Computed values

Experimentally, undoped MgGeO3 (Pbca) has an optical gap of 5.68 eV (polycrystal, 295 K, diffuse reflectance). The Au<sub>Mg</sub> defect (site 1 of 2) in clinopyroxene MgGeO<sub>3</sub> (1-in-8 replacement) was studied in DD-PBE0 (remark: doubtful), where its theoretical widest band gap in the vicinity of the Fermi level equals 3.383 eV.
Co3NiAg2Al15 [Cm] was studied in SOGGA11 (remark: doubtful: it includes the strain energy of another functional's geometry), where its E<sub>mix</sub> (ref. CoNiAl<sub>5</sub> and CoAgAl<sub>5</sub>, both R3m) equals 9.042 meV per atom.
Within PBEsol, the neutral V<sub>Y</sub> defect in hexagonal YScB<sub>4</sub> [P6/mmm, #191] (calculated in a cell of 24 atoms) is found to have an average DOS within approximately ±0.4 eV of the Fermi level of 0.289 states/eV per atom.
The (11-20) surface plane of trigonal Li<sub>2</sub>BaSrBi<sub>2</sub> [P-3m1, #164] (9.9 Å thick film) was studied in HSE06, where its mean NN distance equals 3.006 angstrom, its film thickness (nucleus to nucleus) equals 7.686 angstrom and its minimum atomic pair distance r<sub>min</sub> equals 2.773 angstrom.
Within HSE06, tetragonal TiPd<sub>4</sub> [I4/m, #87] is found to have a theoretical VBM–CBM gap of 0.00 eV.
Within PBEsol, the neutral Sc<sub>Ir</sub> defect in tetragonal Sc<sub>2</sub>IrCu [P4/mmm, #123] (calculated in a cell of 32 atoms) is found to have an average DOS within approximately ±0.4 eV of the Fermi level of 0.739 states/eV per atom.
Within PET-OMat-S (machine-learned potential), tetragonal Hf<sub>4</sub>FePt [P4/mcc, #124] (remark: without LO-TO splitting) is found to have a highest optical phonon frequency at Γ of 278 cm-1.
Within HSE06, the (11-20) surface plane of trigonal Sc<sub>2</sub>C [P-3m1, #164] (6.6 Å thick film) is found to have an average DOS within approximately ±0.2 eV of the Fermi level of 0.331 states/eV per atom.